1. tetragonal Al₅AsP₄ [I4̄, no. 82]: DFT-PBEsol average volume per atom 20.9 Å³/atom
2. pyrite-type tin(IV) oxide: PBEsol+D3 average volume per atom 11.4 Å³/atom; vs measured: SnO2 (P42/mnm): volume 11.91 Å³/atom (diffraction)